r²SCAN run on intermetallic CoCu2 (space group I4/mmm), -1% biaxial strain in the (110) plane finished: average DOS within approximately ±0.2 eV of the Fermi level = 0.611 states/eV per atom, avg. Fermi velocity vF = 4.602 10⁵ m/s, spin polarization ratio near the Fermi energy = -56.80 %, maximum atom-resolved spin moment = 1.845 Bohr magnetons
AM05 run on intermetallic Ti2Ni (space group Fd-3m), at 4.5 GPa (remark: doubtful: the average over energy may be far from the value at the Fermi level itself, and can even change the other way) finished: average DOS within approximately ±0.4 eV of the Fermi level = 1.451 states/eV per atom
GGA-PBEsol run on WMoS3Se, sheet, +1.6% uniaxial strain in its plane, at right angles to a shortest lattice vector finished: me* = 0.40 m₀
PBE+D3 run on BiSbSeTe2 (space group R3m) (remark: without LO-TO splitting) finished: maximum zone-center phonon frequency (no LO-TO splitting) = 173 1/cm
PBE0@PBE run on wurtzite magnesium monoxide (space group P63mc) finished: calculated bandgap = 5.79 eV; vs measured: MgO (Fm-3m): band gap = 7.8 eV
GGA-PBEsol run on intermetallic NiIn3 (space group Immm) finished: average DOS within approximately ±0.2 eV of the Fermi level = 0.447 states/eV per atom
PBE+SOC run on iridium (Ir) (space group Fd-3m) finished: calculated bandgap = 0.00 eV; vs measured: Ir (Fm-3m): band gap = 0 eV (a metal, no gap)
DFT-LDA run on magnesium mercury zinc telluride MgHgZnTe3 (space group Imm2), +2% uniaxial strain along [010], other dimensions held finished: me* = 0.06 m₀